First-principles data

BaAg2Sn2 (Fmmm) by MS-PBEl → volume per atom 26.8 A^3/atom; vs experiment: BaAg2Sn2 (I4/mmm): volume = 26.26 Å³/atom (diffraction)
ZnAs4 (P21/c) by DFT-r2SCAN → density of electronic states g(E) within roughly 0.4 eV on either side of the Fermi level 0.082 states/eV per atom
Pb8Se3Te5 (P2/m) by DFT-r2SCAN → direction-averaged hole mass m_h (harmonic mean) 0.125 m_e, median optical excitation energy 2.456 eV
Pt3Ni (Pmmm), (1 1 0) surface, 6.6 Å film by DFT-r2SCAN → density of electronic states g(E) within roughly 0.2 eV on either side of the Fermi level 1.075 states/eV per atom, spin polarisation of the electronic states near the Fermi level -54.36 %, largest local spin magnetic moment μ_spin 1.225 Bohr magnetons